| Formula | Symmetry | Functional | Polycrystalline longitudinal elastic wave velocity vl [km s⁻¹] | Isotropic aggregate VS [km s⁻¹] | ΘD (elastic) [K] | experiment |
|---|---|---|---|---|---|---|
| trigonal Ni7Fe2 | P-31m | GGA-PBEsol | 6.250 | 3.332 | 505.0 | - |
| CsKIn2F6 | R3 | GGA-PBEsol | 3.293 | 1.503 | 187.7 | - |
| cubic AlYLaMg | F-43m | MACE-MPA-0 (machine-learned potential) | 4.581 | 2.662 | 293.2 | - |
| monoclinic IrRuS4 | P2_1/c | GGA-PBEsol | 6.671 | 3.908 | 525.7 | - |
| LaYRuPd | F-43m | MACE-MPA-0 (machine-learned potential) | 3.668 | 1.576 | 188.9 | - |
| Sr2Ca2Pt2Pd | R3m | GGA-PBEsol | 3.373 | 1.754 | 199.1 | - |
| monoclinic Al4ScY3O12 | Pm | GGA-PBEsol | 8.444 | 4.800 | 738.9 | - |
| tetragonal CoRh2Fe | I-4m2 | GGA-PBEsol | 5.878 | 3.250 | 467.9 | - |
| orthorhombic Al3In2P2As3 | Imm2 | GGA-PBEsol | 5.316 | 2.917 | 336.5 | - |
| rhombohedral Al2GaInS6 | R3 | DFT-LDA | 6.305 | 3.359 | 426.1 | - |
| monoclinic W2NbTa3Hf2Si4 | Pm | GGA-PBEsol | 5.332 | 2.954 | 389.4 | - |
| orthorhombic Al5AsSb4 | Imm2 | GGA-PBEsol | 4.837 | 2.712 | 296.6 | - |
| tetragonal NiCu3Ti12 | I4/mmm | GGA-PBEsol | 6.017 | 3.094 | 417.3 | - |
| tetragonal IrFeTi2 | P4/mmm | r²SCAN | 5.611 | 3.075 | 422.8 | - |
| cubic Ir2Ba | P4_332 | SevenNet-l3i5 (machine-learned potential) | 3.151 | 1.181 | 134.3 | Ir2Ba (Fd-3m): Debye temperature = 147 K (polycrystal, calorimetric, T³ term of the low-temperature heat capacity) |
| orthorhombic Ru4OsCrV6 | Immm | GGA-PBEsol | 6.511 | 3.354 | 476.3 | - |
| V2CrCo | P4/mmm | GGA-PBEsol | 6.708 | 3.248 | 478.7 | - |
| monoclinic CdMgTeSe | Cc | GGA-PBEsol | 3.622 | 1.710 | 183.9 | - |
| orthorhombic InAl3PAsSb2 | Amm2 | r²SCAN | 5.073 | 2.868 | 318.0 | - |
| orthorhombic Au2AgPd5 | Cmmm | GGA-PBEsol | 4.269 | 1.933 | 261.0 | - |
| cubic ZnPdZrMg | F-43m | PET-OMat-S (machine-learned potential) | 4.817 | 2.459 | 315.3 | - |
| trigonal Al2Zr3Hf | P-3m1 | HSE | 5.307 | 3.002 | 364.1 | - |
| monoclinic Al3InP3Sb | Pm | GAM | 5.785 | 3.396 | 387.7 | - |
| BaSrNiPtPb6 | Amm2 | GGA-PBEsol | 2.688 | 1.148 | 127.3 | - |
| orthorhombic Sc3Ca4Li | Cmmm | GGA-PBEsol | 4.351 | 2.178 | 233.3 | - |
| orthorhombic Ga2In2PdSr | Cmc2_1 | GGA-PBEsol | 3.645 | 1.935 | 230.6 | - |
| triclinic Ga3AlIn2As4Sb2 | P1 | PET-OMAD-S (machine-learned potential) | 4.185 | 2.319 | 258.5 | - |
| triclinic Ga4Al2AsP5 | P1 | PET-MAD-S 1.6+D3(BJ) (machine-learned potential) | 6.151 | 3.540 | 427.9 | - |
| monoclinic GaSiGe2C3N | Pm | r²SCAN | 8.746 | 5.425 | 791.9 | - |
| cubic MnCrVSi | F-43m | PET-OMat-S (machine-learned potential) | 7.289 | 4.182 | 606.4 | - |
| Hf3SnO8 | P-43m | MACE-MPA-0 (machine-learned potential) | 5.417 | 2.132 | 320.9 | - |
| rhombohedral Sn5GeN8 | R-3m | PET-MAD-S 1.6 (machine-learned potential) | 6.729 | 3.823 | 543.2 | - |